Compound  Symmetry  System  Method  Remark  Result  measured
Y2GeI2  No. 166  2D sheet, 2-layer-thick film  r2SCAN+rVV10  -  IP 4.73 eV  -
intermetallic WPt3  No. 139  -  MACE-MPA-0 (machine-learned potential)  -  average volume per atom 15.5 A^3/atom  -
intermetallic Y3ScPt4Bi4  No. 215  -  DFT (PBEsol)  -  GH 46.43 GPa; Young's modulus (Voigt–Reuss–Hill average) 120.9 GPa; highest Γ-point phonon frequency of the simulation cell 204.1 cm^-1; excess enthalpy over a mechanical mixture of F-43m YPtBi and F-43m ScPtBi 5.785 meV/atom; Poisson's ratio (Voigt–Reuss–Hill average) 0.302; isotropic aggregate VP 3.833 km s⁻¹  -
ZrTi3O8  C222  V substituting for Ti (site 2 of 2), 1 in 9  DFT (PBE)  -  lattice parameter along the a axis 5.440 Å; lattice parameter b 10.06 Å; length of lattice vector c 5.448 Å; mean dopant-site bond length (CN = 6) 2.014 Å; volumetric strain based on volume per atom 0.198 %  -
TiTaVC3 (titanium tantalum vanadium carbide)  No. 107  -  DFT (r2SCAN)  -  D(E) averaged from about 0.4 eV below to about 0.4 eV above EF 0.424 states/eV per atom  -
ZrSiN2O  No. 8  -  DFT (PBEsol)  -  calculated energy band gap 2.78 eV  -
FeSb2 (iron antimonide)  -  (010)-cut slab, approximately 13 Å thick, with As on the outermost Sb sites  DFT (PBEsol)  -  D(E) averaged from about 0.2 eV below to about 0.2 eV above EF 0.633 states/eV per atom; spin polarization ratio near the Fermi energy -9.57 %; largest local spin magnetic moment μ_spin 0.909 μB  -
GeSi3O8  Cmmm  neutral O vacancy (site 2 of 3), 24-atom cell  DFT (r2SCAN)  -  mean outward relaxation of the nearest neighbours around the defect -0.062 Å; max. displacement of host atoms 0.402 Å  -
CuSnO2 (copper tin oxide)  No. 99  -  r2SCAN+SOC  -  calculated energy band gap 0.00 eV  -
GaAlAs2 (gallium aluminum arsenide)  No. 156  neutral As vacancy (site 2 of 6), 36-atom simulation cell, with respect to the elemental phases  DFT (r2SCAN)  doubtful  E_form 4.51 eV  -
NbW3S4Se4  No. 8  2D sheet, 1L  r2SCAN+D3(BJ)  -  D(E) averaged from about 0.2 eV below to about 0.2 eV above EF 0.351 states/eV per atom  -
Al2O3 (aluminum oxide)  No. 148  (11-20)-oriented surface, film thickness 7.2 Å  DFT (r2SCAN)  -  EA 3.21 eV  Al2O3 (phase not stated): electron affinity = 1.92 eV
intermetallic LuPd3  No. 221  (111)-oriented surface, film thickness 4.6 Å  DFT (PBE)  -  D(E) averaged from about 0.2 eV below to about 0.2 eV above EF 0.602 states/eV per atom  -
TiNbB2 (titanium niobium boride)  No. 31  (100)-oriented surface, film thickness 4.6 Å  DFT (PBE)  -  calculated energy band gap 0.00 eV  -
Si2CGe  P3m1  (11-20) surface, 7.0 Å film  PET-OMAD-S (machine-learned potential)  -  surface energy per unit area 0.61 J/m²  -
alpha-GeSe  Pnma  sheet, 3 layers  DFT (LDA)  -  IP 4.78 eV  GeSe (orthorhombic layered, Pnma): ionisation energy = 5.48 eV (XPS)
ScIn2Al3N6 (scandium indium aluminum nitride)  No. 157  neutral Al vacancy, 36-site supercell  DFT (PBEsol)  -  mean outward relaxation of the nearest neighbours around the defect 0.318 Å; max. displacement of host atoms 0.409 Å  -
Zr4CN  No. 65  (010)-oriented surface, film thickness 15.3 Å  DFT (PBEsol)  -  surface energy per unit area 2.08 J/m²  -
InAlPAs  No. 160  -  hybrid DFT (HSE06)  -  calculated energy band gap 1.41 eV  -
Ta4HfNbC6 (tantalum hafnium niobium carbide)  No. 65  -  DFT (PBE)  -  average volume per atom 11.4 A^3/atom  -
TiMoSe4 (titanium molybdenum selenide)  No. 51  2D sheet, 4-layer-thick film  PBE+D2  -  D(E) averaged from about 0.2 eV below to about 0.2 eV above EF 0.563 states/eV per atom  -
In2AlP2As  No. 8  (010)-oriented surface, film thickness 4.1 Å  DFT (r2SCAN)  -  EA 3.52 eV  -
TaZrS4 (tantalum zirconium sulfide)  No. 10  2D sheet, 1L  r2SCAN+rVV10  doubtful: it includes the strain energy of another functional's geometry  formation energy per atom -1.44 eV atom⁻¹  -
PdNi3Si4 (palladium nickel silicide)  No. 6  substitutional Fe on the Ni site (site 3 of 3), substituted fraction x = 1/12  DFT (r2SCAN)  doubtful: it includes the strain energy of another functional's geometry  ΔE_sub 0.61 eV  -
In2GaAlSb4 (indium gallium aluminum antimonide)  No. 8  -  DFT (PBE)  -  average volume per atom 33.1 A^3/atom  -
intermetallic AlCu  No. 187  neutral Cu vacancy, 36-site supercell, μ_Cu at the Cu-rich limit  PET-MAD-S 1.6 (machine-learned potential)  -  E_form 0.79 eV  -
Mo5As4 (molybdenum arsenide)  No. 87  neutral Mo vacancy (12-fold site), 27-site supercell  DFT (r2SCAN)  -  D(E) averaged from about 0.4 eV below to about 0.4 eV above EF 0.544 states/eV per atom  -
YScAlN3 (yttrium scandium aluminum nitride)  No. 156  -  DFT (r2SCAN)  -  calculated energy band gap 0.72 eV  -
hcp Mg  No. 194  (10-10)-oriented surface, film thickness 5.5 Å  PBE+D3(BJ)  doubtful: it includes the strain energy of another functional's geometry  surface energy per unit area 0.83 J/m²  Mg (P63/mmc): mean surface energy = 0.79 J/m²
InAlGa2P4 (indium aluminum gallium phosphide)  No. 8  (010)-oriented surface, film thickness 9.9 Å  DFT (r2SCAN)  -  calculated min. direct gap 2.022 eV  -
Al5P4As  No. 160  -  DFT (LDA)  -  formation energy per atom -0.57 eV atom⁻¹  -
Nb3Cd  Pm-3n  -  DFT (PBEsol)  -  ρ 9.066 g/cm3; nearest-neighbor distance averaged over all atoms 2.694 Å; lattice parameter along the a axis 5.233 Å; mean separation ⟨d⟩ between cadmium and its 12 closest neighbors 2.925 Å  -